DFT results

Task: estimate the GGA-PBEsol result for AgBi2S3Cl [P2_1/m, no. 11] (+2% biaxial strain in the (001) plane) (remark: doubtful).
Answer: hole mass (harmonic mean over directions) 0.416 m_e

Q: What does PBEsol+D3(BJ) give for CH3Cl3Sn [Pnma, no. 62] (+2.4% shear strain between [001] and [010]) (remark: doubtful)?
A: The hole mass (harmonic mean over directions) is 1.740 m_e.

Q: What does AK13 give for C6H5I2N [P2_12_12_1, no. 19] (-1% biaxial strain in the (010) plane)?
A: The calculated band gap is 3.32 eV.

Task: estimate the SOGGA result for Cu2HgSnTe4 [I-42m, no. 121] (+1.2% uniaxial strain along [001]).
Answer: calculated band gap 0.00 eV

Q: What does rVV10 give for Fe2PtNiN [P4/mmm, no. 123]?
A: The bulk modulus is 208 GPa.

Q: What does GGA-PBEsol give for trilithium tantalate [I-43m, no. 217]?
A: The calculated smallest direct gap is 4.372 eV.
When Li3TaO4 (alloy, Fm-3m) is measured, the smallest direct gap is 4.95 eV (diffuse reflectance).

Q: What does GGA-PBEsol give for Ba2TaTiO6 [P4/mmm, no. 123]?
A: The lowest optical phonon at the zone centre (negative if imaginary) is 98.58 cm⁻¹.

Task: estimate the vdW-DF result for hafnium dioxide [Pa-3, no. 205] (on the lattice of PtO2).
Answer: mean electron mass 0.58 m_e

Task: estimate the r²SCAN result for BaYMn4P4 [P4/mmm, no. 123] (at 6 GPa).
Answer: density of states within about 0.2 eV of the Fermi level 0.365 states/eV per atom, spin polarisation near the Fermi level -9.63 % and largest spin moment on one atom 2.000 μB

Q: What does DFT-LDA give for IrTeF [P3m1, no. 156] (remark: doubtful: it relaxed to a cell whose proportions differ from the given one's by over 8%)?
A: The lowest optical phonon at the zone centre (negative if imaginary) is 171.9 cm⁻¹.

Task: estimate the SevenNet-0+D3(BJ) (machine-learned potential) result for BaAs2O6 [C2/c, no. 15] (+1.5% uniaxial strain along [001]).
Answer: energy relative to the unstrained cell 1.093 meV/atom and uniaxial stress, positive in tension 1.627 GPa

Task: estimate the DFT-LDA result for HfSn4S4Se6 [P3m1, no. 156] (+1% biaxial strain in the (0001) plane).
Answer: energy relative to the unstrained cell 1.764 meV/atom and mean in-plane stress, positive in tension 1.313 GPa

Task: estimate the r²SCAN result for Sn3CdS4 [Pm-3m, no. 221].
Answer: Poisson's ratio (Hill average) 0.287, longitudinal speed of sound in a polycrystal 4.466 km/s, transverse speed of sound in a polycrystal 2.442 km/s and elastic Debye temperature 283.8 K

Q: What does r²SCAN give for ZrNiZnSi2 [I-4m2]?
A: The elastic constant C33 is 257.8 GPa, the elastic constant C44 is 76.32 GPa, the Poisson's ratio (Hill average) is 0.292, the longitudinal speed of sound in a polycrystal is 6.361 km/s, the transverse speed of sound in a polycrystal is 3.447 km/s and the elastic Debye temperature is 471.4 K.

Task: estimate the DFT-LDA result for Ni3AgSn3 [Cm] (remark: doubtful: it includes the strain energy of another functional's geometry).
Answer: energy of formation -0.15 eV/atom

Task: estimate the DFT-LDA result for ScSeTe [P-1, no. 2] (remark: without LO-TO splitting).
Answer: top optical phonon 262 cm-1

Q: What does SevenNet-l3i5 (machine-learned potential) give for Ag3TlZrS4 [P-43m, no. 215] (+1% biaxial strain in the (001) plane)?
A: The volume is 28.8 Å³/atom.

Q: What does r²SCAN give for SrSnS2 [R-3m] (remark: without LO-TO splitting)?
A: The top optical phonon is 243 cm-1.

Q: What does HSE give for tetragonal spinel ZnV2O4 (+3% biaxial strain in the (100) plane, other dimensions held)?
A: The net moment is 0.00 μB/atom.

Task: estimate the r²SCAN result for TiNb2AlC2 [P6_3/mmc, no. 194].
Answer: density 6.029 g/cm³, mean distance to the nearest neighbour 2.282 Å, lattice constant a 3.097 Å, lattice constant c 18.88 Å and mean distance from the Ti site to its 6 nearest neighbours 2.195 Å

Q: What does HSE give for Sc2MgGeO5 [P3m1]?
A: The onset of strong absorption (10 per μm) is 3.609 eV, the reflectance at 589 nm is 15.09 %, the refractive index at 589 nm is 2.270, the extinction coefficient at 589 nm is 0.000, the refractive index at 193 nm is 2.694 and the extinction coefficient at 193 nm is 1.146.

Task: estimate the r²SCAN result for Y4Zn3Ga [R-3m, no. 166].
Answer: volume 22.7 Å³/atom

Task: estimate the TM result for lead hafnium oxide [R-3, no. 148].
Answer: calculated band gap 2.87 eV
Measurements on PbHfO3 (perovskite, Pbam) find a band gap of 3.4 eV (optical measurement).

Q: What does mBEEF give for ordered RuCo4In2.5Ga0.5 [I4/mmm, no. 139]?
A: The net moment is 0.82 μB/atom.

Task: estimate the HSE06+D3 result for W2HfS5Te [Cm, no. 8].
Answer: calculated smallest direct gap 0.865 eV

Task: estimate the AM05 result for Hf6Co4Cu5Au [Amm2, no. 38].
Answer: calculated band gap 0.00 eV

Q: What does CAM-B3LYP give for CaInAlSe4 [I-4, no. 82]?
A: The calculated smallest direct gap is 5.931 eV.

Task: estimate the GGA-PBEsol result for VCo3 [P6_3/mmc, no. 194] (+3% biaxial strain in the (0001) plane).
Answer: density of states within about 0.4 eV of the Fermi level 1.112 states/eV per atom, energy relative to the unstrained cell 33.02 meV/atom and mean in-plane stress, positive in tension 15.79 GPa

Task: estimate the DFT-LDA result for PuGa [I4/mmm, no. 139] (remark: doubtful: it relaxed to a cell whose proportions differ from the given one's by over 8%).
Answer: density of states within about 0.2 eV of the Fermi level 1.902 states/eV per atom, spin polarisation near the Fermi level 57.85 % and largest spin moment on one atom 4.575 μB

Task: estimate the r²SCAN result for YPd4Cu2Si [R-3m, no. 166].
Answer: volume 15.2 Å³/atom

Q: What does r²SCAN give for ScNbP2 [P4/mmm, no. 123]?
A: The density of states within about 0.2 eV of the Fermi level is 0.530 states/eV per atom and the mean Fermi velocity is 6.217 10⁵ m/s.

Q: What does HSE06+D3 give for C20H17ClN2O4 [P1, no. 1] (at 8 GPa)?
A: The volume is 7.6 Å³/atom.
Measurements on C20H17ClN2O4 (P1) at ambient pressure find a volume of 10.29 Å³/atom (296 K, diffraction).